[DFT (r2SCAN)] trigonal Zr3NbGa2C2 (zirconium niobium gallium carbide) (P3m1), same cell size and shape as Zr3NbAl2C2: calculated Eg = 0.00 eV
[DFT (PBEsol)] monoclinic CdTe (cadmium telluride) (C2) (remark: doubtful: the gap is so narrow that the bands may be crossed or inverted): calculated Eg = 0.10 eV; vs measured: CdTe (cubic, F-43m): band gap 1.45 eV
[hybrid DFT (HSE06)] monoclinic B2F8Ta (C2/m) (remark: doubtful: a missing or small moment may come from starting with too little spin, or none): calculated Eg = 0.00 eV
[HSE12] MgGaAlSeS2Te (P1), +0.8% biaxial strain in the (001) plane: calculated Eg = 3.27 eV
[hybrid DFT (HSE06)] orthorhombic CaSn2Te3 (calcium tin telluride) (Immm): calculated Eg = 0.82 eV
[hybrid DFT (HSE06)] orthorhombic W-Rh compound W3Rh5 (Amm2), at 3 GPa: calculated Eg = 0.00 eV
[DFT (LDA)] cubic MgO (magnesium oxide) (Pm-3m): calculated Eg = 2.57 eV; vs measured: MgO (rock-salt, Fm-3m): band gap 8.0 eV (approximate value)
[rev-vdW-DF2] monoclinic Ba3Mg2As4 (barium magnesium arsenide) (C2/m) (remark: doubtful: the cell isn't fully relaxed): calculated Eg = 0.00 eV
[B1WC] rhombohedral FrRb2Ag3P2 (francium rubidium silver phosphide) (R-3m): calculated Eg = 2.10 eV
[TPSSh] tetragonal B2NP (P-4m2), at 4 GPa: calculated Eg = 1.07 eV
[HSEsol] Y5RuAl4 (P4/mmm), on the lattice of Sc5RuAl4: calculated Eg = 0.00 eV
[hybrid DFT (HSE06)] rhombohedral Y-Ni-Au-Zn compound YNiAuZn (R3m), same cell size and shape as YNiCuZn: calculated Eg = 0.00 eV
[DFT (PBEsol)] tetragonal MgAg2SnSe4 (magnesium silver tin selenide) (I-42m), (100) plane strained biaxially by +0.5%: calculated Eg = 0.00 eV
[PBEsol+DMFT] tetragonal Ti-Co-Pt compound TiCo2Pt (P4/mmm): calculated Eg = 0.00 eV
[DFT (PBEsol)] hexagonal AsC2PTi4 (P-6m2), same cell size and shape as Ti4C2SbP: calculated Eg = 0.00 eV
[hybrid DFT (HSE06)] orthorhombic NaBiTi2O6 (sodium bismuth titanium oxide) (Imm2): calculated Eg = 3.69 eV; vs measured: Bi0.5Na0.5TiO3 (rhombohedral perovskite, R3c): band gap 3.3 eV
[DFT (LDA)] orthorhombic Ge4SeTe3 (Cmmm): calculated Eg = 0.00 eV
[PBEsol+SOC] LaOs2Al2B (P4/mmm): calculated Eg = 0.00 eV
[rMS-RPBEl] hexagonal SiSn (P-6m2): calculated Eg = 0.33 eV
[TASK] tetragonal Ba2GeO4 (I4/mmm), uniaxially strained by -1% along [001]: calculated Eg = 4.04 eV
[DFT (LDA)] rhombohedral LaBiSc2O6 (lanthanum bismuth scandium oxide) (R3): calculated Eg = 2.87 eV
[mBEEF] orthorhombic GeSi3 (Fmm2): calculated Eg = 0.56 eV
[DFT (r2SCAN)] rhombohedral Pb3Se3TeZn (R3m), same cell size and shape as Pb3CdSe3Te: calculated Eg = 0.77 eV
[hybrid DFT (HSE06)] Rb6OTe2 (Fm-3m): calculated Eg = 2.13 eV
[DD-r²SCANH] trigonal Ga2AlN3 (gallium aluminum nitride) (P3m1), uniaxially strained by +1% along [0001]: calculated Eg = 4.05 eV; vs measured: Ga2AlN3 (alloy, P63mc): band gap 4.09 eV (film, photoluminescence peak)
[DFT (r2SCAN)] orthorhombic V2NiSi2 (vanadium nickel silicide) (Immm), same cell size and shape as Nb2NiSi2: calculated Eg = 0.00 eV
[LDA+SOC] rhombohedral Al3BP4 (R3m), same cell size and shape as Al3BAs4: calculated Eg = 0.84 eV
[hybrid DFT (HSE06)] monoclinic CaNb2O6 (calcium niobium oxide) (C2/m), same cell size and shape as CaV2O6: calculated Eg = 5.50 eV
[hybrid DFT (HSE06)] trigonal AgInRuH6 (silver indium ruthenium hydride) (P312): calculated Eg = 1.75 eV
[HISS] rhombohedral Pb7Se4Te3 (R3m): calculated Eg = 1.00 eV
[hybrid DFT (HSE06)] tetragonal GeO2 (I-4): calculated Eg = 5.78 eV; vs measured: GeO2 (amorphous): optical gap 5.63 eV
[PBE0] SrAg2Se2 (I4/mmm): calculated Eg = 1.92 eV